DFT results

Within hybrid DFT (HSE06), B2 RuAl (-3% uniaxial strain along [111]) is found to have a calculated band gap of 0.00 eV. Experimentally, unstrained RuAl (Pm-3m) has a band gap of 0 eV (metallic, no gap). Within DFT (PBEsol), Al (Cmcm, No. 63) is found to have a density of states N(E) averaged over approximately E$_{F}$ ± 0.2 eV of 0.392 states/eV per atom and an average band velocity magnitude at E$_{F}$ of 12.87 10⁵ m/s. Within DFT (r2SCAN), LaCaNi$_{4}$In$_{2}$ (P-6m2, No. 187) is found to have a calculated band gap of 0.00 eV. B$_{2}$AsN (P-4m2, No. 115) was studied in DFT (r2SCAN), where its a-axis length equals 2.988 Å, its cell parameter along the c axis equals 4.274 Å, its D$_{calc}$ equals 4.809 g/cm³, its mean NN distance equals 1.782 Å, its shortest center-to-vertex distance in the B coordination polyhedron equals 1.718 Å and its maximum first-shell B–neighbour separation r$_{max}$ equals 1.718 Å. Within DFT (r2SCAN), CdGeAsP (I2$_{1}$2$_{1}$2$_{1}$, No. 24) is found to have a Γ-point frequency of the computational cell's topmost phonon branch of 354.9 cm^-1 and a mixing enthalpy with respect to I-42d CdGeP$_{2}$ and I-42d CdGeAs$_{2}$ of 5.783 meV atom⁻¹. Within DFT (PBEsol), Ti$_{4}$Mo$_{3}$Ir (Pmmm, No. 47) is found to have an electrical resistivity at 300 K of 22.0 μΩ·cm. ReAlSn (I4mm, No. 107) was studied in DFT (PBEsol), where its mean atomic volume equals 16.3 Å³/atom. In$_{4}$SbPBi$_{2}$ (I-4, No. 82) was studied in PET-MAD-S 1.6+D3(BJ) (machine-learned potential), where its transverse acoustic velocity v$_{T}$ in polycrystalline form equals 1.815 km/s and its Debye characteristic temperature from elastic data equals 187.5 K. BaSr$_{3}$Pd (Pm-3m, No. 221) was studied in PET-OMat-S (machine-learned potential), where its mean atomic volume equals 47.1 Å³/atom. Within DFT (PBEsol), LiLu$_{2}$NbO$_{6}$ (R3, No. 146) is found to have a static dielectric constant of 17.1. CdSc4C2S (P-6m2) was studied in DFT (PBEsol), where its electrical resistivity at 300 K equals 92.8 μΩ·cm. Within hybrid DFT (HSE06), InGa5As6 (P31m) (+3% uniaxial strain along [11-20]) is found to have a lowest optical phonon frequency at Γ (imaginary shown as negative) of 56.81 cm^-1.